Compound	Space group	Case	experiment	Theory	Remark	Result
delta′-Ti2N	-	(001) plane strained biaxially by +1.5%	unstrained Ti2N (I41/amd): a = 4.149, c = 8.786 Å (powder neutron diffraction); unstrained Ti2N (P42/mnm): density 4.91 g/cm³ (X-ray density)	PBEsol	-	cell parameter a 4.170 angstrom; c-axis length 8.698 angstrom; mass per unit volume 4.821 g/cm³; average nearest-neighbor distance ⟨d_NN⟩ 2.020 angstrom; minimum distance from Ti to its nearest neighbors 2.020 angstrom; longest center-to-vertex distance in the Ti coordination polyhedron 2.090 angstrom
InB2Sb3	Fmm2, #42	-	-	LDA	-	DOS within ~0.2 eV of E_F 0.175 states/eV per atom
Ge2As2Te5	P-3m1, #164	(0001) plane strained biaxially by +1.6%, remaining dimensions unchanged	-	rev-vdW-DF2	-	calculated VBM–CBM gap 0.26 eV
cinnabar HgTe	P3_121, #152	-	HgTe (F-43m): shear modulus 14.7 GPa, Young's modulus 39.4 GPa (290 K, Hill average from single-crystal stiffnesses)	optB88-vdW	-	G_VRH 11.57 GPa; E_VRH 29.70 GPa; C11 36.05 GPa; C12 10.31 GPa; C13 18.28 GPa; C33 44.15 GPa
Rh3PtNi2Al6	P4mm, #99	(001) plane strained biaxially by -2.25%	-	r2SCAN	-	cell parameter a 2.887 angstrom; c-axis length 18.47 angstrom; mass per unit volume 8.451 g/cm³; average nearest-neighbor distance ⟨d_NN⟩ 2.535 angstrom; minimum distance from Pt to its nearest neighbors 2.670 angstrom; longest center-to-vertex distance in the Pt coordination polyhedron 3.275 angstrom
ordered Sn0.5Ge0.5Se0.5Te0.5	Pmc2_1, #26	(100) plane strained biaxially by -1%	-	LDA	-	calculated direct band gap 0.521 eV
Zn4WO7	F-43m, #216	-	-	PBEsol	-	B_0 162 GPa
MnFePtNi	Pmmm, #47	(010) plane strained biaxially by -1.5%	-	PBEsol	not the ground state	magnetic moment per atom 1.36 μ_B/atom
ordered W0.5Mo0.5S0.25Te1.75	Pm, #6	under uniaxial strain of +2% in the [100] direction, other dimensions fixed	-	rev-vdW-DF2	-	electron band mass 0.66 m_0
WTe2	-	freestanding sheet	-	r2SCAN	-	lowest ω_opt(Γ) (< 0 if imaginary) 122.0 cm⁻¹
TiC	Fm-3m, #225	in the unit cell of VC	-	PET-OMAD-S (machine-learned potential)	without LO-TO splitting	highest-frequency Γ mode without LO–TO splitting 648 cm⁻¹
cubic KBH4	F-43m	+1% uniaxial strain along [110]	-	WC	-	harmonic average of the effective mass of holes over crystal directions 1.481 m_0; strain energy 0.009 meV per atom; tension-positive uniaxial stress 0.221 GPa
PtNiSi2	Pmc2_1, #26	under uniaxial strain of -1.2% in the [010] direction	-	PBE	-	DOS within ~0.2 eV of E_F 0.244 states/eV per atom; strain energy 0.902 meV per atom; tension-positive uniaxial stress -2.034 GPa
ordered HgSe0.25Te0.75	R3m, #160	-	-	MACE-MPA-0+D3(BJ) (machine-learned potential)	-	G_VRH 12.37 GPa; E_VRH 33.60 GPa; C11 62.63 GPa; C12 32.03 GPa; C13 26.09 GPa; C33 61.92 GPa
Al5BN3P3	Cm, #8	pressure: 3 GPa	-	LDA	-	DOS within ~0.4 eV of E_F 0.053 states/eV per atom
Mn6GaSn	P-6m2, #187	ferromagnetic configuration	-	PBEsol	-	max. atomic spin moment m_s 1.453 μ_B